[r²SCAN] Pt3CdO6 in No. 65: mean atomic volume = 11.8 Å³ per atom
[PBEsol+D3(BJ)] antifluorite Li2Te: mean atomic volume = 21.2 Å³ per atom; vs measured: volume 22.93 Å³/atom (diffraction)
[HSE12+SOC] Zn2AuSrSi in No. 42: mean atomic volume = 20.2 Å³ per atom
[r2SCAN-L] MgN6 in No. 70 (remark: doubtful: it relaxed to a cell whose proportions differ from the given one's by over 8%): mean atomic volume = 15.9 Å³ per atom
[mBEEF] Al4Co3Ir in No. 123: mean atomic volume = 11.7 Å³ per atom
[PET-OMat-S (machine-learned potential)] TlBiS2 in R3m: mean atomic volume = 28.1 Å³ per atom; vs measured: TlBiS2 (R-3m): volume 26.59 Å³/atom (295 K, diffraction)
[r²SCAN] RuVMoC in No. 164: mean atomic volume = 12.1 Å³ per atom
[HSE06] VYOSe2 in No. 12, at 2.5 GPa: mean atomic volume = 17.4 Å³ per atom
[PBEsol] NiAl in P6/mmm: mean atomic volume = 13.7 Å³ per atom; vs measured: NiAl (Pm-3m): volume 11.96 Å³/atom (diffraction)
[optB86b-vdW] Cd4PdSr in No. 187: mean atomic volume = 23.4 Å³ per atom
[HSE06] Mn2SiMoC4 in No. 156: mean atomic volume = 11.7 Å³ per atom
[HSE06] RbScCdF6 in P312: mean atomic volume = 19.2 Å³ per atom
[PBEsol] TiTlCsCl5Br in No. 44: mean atomic volume = 28.4 Å³ per atom
[rVV10] Ar in No. 223 (remark: doubtful: two programs disagree under rVV10): mean atomic volume = 36.8 Å³ per atom
[LDA] GaMn3Hf2 in No. 166, +1% biaxial strain in the (0001) plane: mean atomic volume = 13.8 Å³ per atom
[LDA] Pt2Mo-type Ni2V in No. 71: mean atomic volume = 10.7 Å³ per atom; vs measured: volume 11.57 Å³/atom (diffraction)
[SevenNet-0 (machine-learned potential)] Ga3AsS2 in No. 71 (remark: doubtful: it relaxed to a cell whose proportions differ from the given one's by over 8%): mean atomic volume = 19.1 Å³ per atom
[N12] K2CsI3 in No. 164: mean atomic volume = 49.4 Å³ per atom
[PBEsol] Ir3V in No. 59: mean atomic volume = 13.6 Å³ per atom; vs measured: Ir3V (Pm-3m): volume 13.83 Å³/atom (diffraction)
[PET-OMAD-S (machine-learned potential)] Pb3Zn3Se5Te in P3m1: mean atomic volume = 30.1 Å³ per atom
[r2SCAN+D3(BJ)-ATM] V2Ag2C in R-3m: mean atomic volume = 13.4 Å³ per atom
[HSE06] B5N2As3 in No. 160: mean atomic volume = 10.5 Å³ per atom
[LDA] InAl5P4Bi2 in P3m1: mean atomic volume = 23.8 Å³ per atom
[PET-OMat-S (machine-learned potential)] hexagonal close-packed Ir: mean atomic volume = 14.6 Å³ per atom; vs measured: Ir (Fm-3m): volume 14.15 Å³/atom (diffraction)
[PBEsol] Cd3BeTe4 in No. 121: mean atomic volume = 30.6 Å³ per atom
[optB88-vdW] W2NiPt in Pmmm: mean atomic volume = 14.6 Å³ per atom
[r²SCAN] Y3Se2SF3 in No. 155: mean atomic volume = 17.8 Å³ per atom
[r²SCAN] ordered Ba5Sb0.5P3.5 in No. 5: mean atomic volume = 34.1 Å³ per atom
[PET-OMat-S (machine-learned potential)] Si3Ge2Sn in No. 156, -2.4% uniaxial strain along [0001]: mean atomic volume = 23.4 Å³ per atom
[r2SCAN+D4] CuMgZnAlTe4 in I-4: mean atomic volume = 28.9 Å³ per atom
[HSEsol] CsCl-type CoZr (remark: not the ground state): mean atomic volume = 16.5 Å³ per atom; vs measured: volume 16.09 Å³/atom (diffraction)
[EAM (force field)] Co5Mo in No. 189: mean atomic volume = 11.9 Å³ per atom